DFT results

Formula; Space group; System; Theory; Remark; Heat of formation [eV per atom]; expt.
WMoO6; P4/mmm, No. 123; -; r²SCAN; doubtful: it includes the strain energy of another functional's geometry; -2.1; -
In8P3As5; Pm, No. 6; Pm-type order, 42% pairs of dissimilar atoms; PBEsol; -; -0.2; -
Cu2FeO2F; P-3m1, No. 164; -; PBE+U; -; -1.1; -
Ca2BiTaO6; Pmm2, No. 25; -; rev-vdW-DF2; -; -2.6; -
platinum dialuminide (PtAl2); P-3m1, No. 164; -; revPBE; -; -0.5; PtAl2 (Fm-3m): formation enthalpy -252 kJ/mol (quoted from the de Boer and Pretorius compilations)
CoAgSnSb; Pmn21; -; r²SCAN; doubtful: it includes the strain energy of another functional's geometry; 0.2; -
zircon-type BTaO4; -; -; r²SCAN; doubtful: it includes the strain energy of another functional's geometry; -3.0; -
AgLiCaS2; I-4m2, No. 119; -; PBEsol; -; -0.7; -
ZrTiSi2; Pmmm; -; LAK; doubtful: it includes the strain energy of another functional's geometry; -0.4; -
Ti2Si3C5; P3m1, No. 156; -; r²SCAN; -; -0.3; -
InAl3O6; R-3; R3 order with 12% unlike pairs; PBE; doubtful: it includes the strain energy of another functional's geometry; -2.6; -
Co2Pd2GeSi3; Pm, No. 6; -; PBE; doubtful: it includes the strain energy of another functional's geometry; -0.5; -
Ta3Nb3Ge2; R32, No. 155; -; PET-OMAD-S (machine-learned potential); -; -0.3; -
Ga2AsSb; P3m1; -; PBEsol+D3; -; -0.2; -
BaSrZrTiO6; Pmmm, No. 47; -; PBE; doubtful: it includes the strain energy of another functional's geometry; -3.1; -
Ni3PdIn2; I4mm, No. 107; -; r²SCAN; doubtful: it includes the strain energy of another functional's geometry; -0.1; -
Ir4GeSi3; R3, No. 146; -; SevenNet-0 (machine-learned potential); -; -0.5; -
ScGaAl2Sb4; Cm, No. 8; -; PBEsol; doubtful: it includes the strain energy of another functional's geometry; -0.1; -
Ga3As2Sb; P2/m, No. 10; -; LDA; doubtful: it includes the strain energy of another functional's geometry; 0.0; -
molybdenum monoarsenide (MoAs); I41md, No. 109; -; SCAN; doubtful: it includes the strain energy of another functional's geometry; -0.2; -
Sr2LaRuO6; R-3, No. 148; -; AM05; doubtful: it includes the strain energy of another functional's geometry; -2.4; -
ZrNbSi2; Pmc21, No. 26; -; PBE; -; -0.7; -
Na4LiF5; I4/mmm, No. 139; -; PBE; -; -2.7; -
GaVGe2; P3m1, No. 156; -; PET-OMat-S (machine-learned potential); -; 0.3; -